Simulation summary

With LAK, we obtain for B2 NiAl in Pm-3m a N(E) within ~0.2 eV of E_F of 0.432 states/eV per atom and a Fermi velocity averaged over the Fermi surface of 6.717 10⁵ m/s. With PBEsol+D3(BJ), we obtain for tetragonal ordered BeSe₀.₄Te₀.₆ in I4̄m2 a ΔH_f of -0.45 eV/atom. Calculations on rhombohedral Cu2 In1 Sn4 in R3̄m with SevenNet-0 (machine-learned potential) yield an elastic stiffness constant C44 of 14.88 GPa, a ν_H of 0.401, an aggregate compressional wave velocity V_P of 2.915 km s⁻¹, a v_t (polycrystal) of 1.185 km s⁻¹ and an elastic Debye temperature θ_D of 138.8 K. With optPBE-vdW, we obtain for orthorhombic tellurium trioxide in Pnnm a V/N of 12.4 Å³/atom. In experiments on TeO3 (R-3c), the volume is 11.27 Å³/atom (diffraction). Calculations on TiTaAl2 in Cmmm with r2SCAN+rVV10 (remark: doubtful: it includes the strain energy of another functional's geometry) yield a ΔH_f of -0.37 eV/atom. Calculations on cubic Au1 Cu1 Y2 in Fm3̄m with DFT (r2SCAN) yield a V/N of 22.0 Å³/atom. With DFT-PBEsol, we obtain for AuCd-type MoIr ((001) in-plane biaxial strain of +1%) a N(E) within ~0.2 eV of E_F of 0.673 states/eV per atom, a Fermi velocity averaged over the Fermi surface of 5.727 10⁵ m/s, an E_strain of 6.462 meV/atom and a mean in-plane stress (negative in compression) of 6.823 GPa. Calculations on tetragonal Ag2 Rh5 in I4/mmm with PET-MAD-S 1.6 (machine-learned potential) (remark: without LO-TO splitting) yield a highest optical phonon frequency at Γ of 223 cm^-1.